Simulation summary

| formula | space group | case | functional | result | expt. |
|---|---|---|---|---|---|
| Al4SiO8 | C2/m | -1.2% biaxial strain in the (001) plane | PET-OMat-S+D3(BJ) (machine-learned potential) | E_strain 3.307 meV per atom; average of the two in-plane principal stresses (tension taken as positive) -4.504 GPa | - |
| Ba2SrScO6 | Fm-3m, #225 | - | DFT (PBEsol) | density of states within about 0.2 eV of the Fermi energy 1.548 states/eV per atom | - |
| Cs6H2ClF3 | Cm, #8 | - | HSE06 hybrid DFT | heat of formation -1.74 eV per atom | - |
| Rh4Sb4SeS3 | R3 | -1.5% biaxial strain in the (0001) plane | DFT-LDA | calculated E_gap 0.80 eV | - |
| Ti2IrCo | R-3m, #166 | - | HSE12s | cell volume per atom 14.4 A^3/atom | - |
| CaAg6Ge2 | P4/mmm, #123 | - | MACE-MPA-0 (machine-learned potential) | bulk elastic modulus 68 GPa | - |
| Ta3Cr4 | I4/mmm, #139 | - | r2SCAN meta-GGA | density of states within about 0.2 eV of the Fermi energy 0.800 states/eV per atom; Hill-averaged shear modulus GH 72.04 GPa; E_VRH 196.2 GPa; c11 406.6 GPa; c12 147.4 GPa; c13 155.0 GPa | - |
| 3R-CuCNS | - | (10-10) in-plane biaxial strain of -2% | HSE06 hybrid DFT | cell volume per atom 17.8 A^3/atom | unstrained CuCNS (Pbca): volume = 16.53 Å³/atom (diffraction) |
| Cu3Au-type ScIr3 | - | - | DFT (PBEsol) | cell volume per atom 14.8 A^3/atom | - |
| Mn6C | P-31m, #162 | - | DFT (PBEsol) | wavenumber of the lowest-lying optical phonon at the Brillouin zone centre (negative if imaginary) 189.4 cm-1 | - |
| Pd5Li2Sb | I4/mmm, #139 | - | DFT (PBEsol) | bulk elastic modulus 118 GPa | - |
| CoNi4Cu3 | P2/m | +1% biaxial strain in the (001) plane | HSE06 hybrid DFT | calculated E_gap 0.00 eV | - |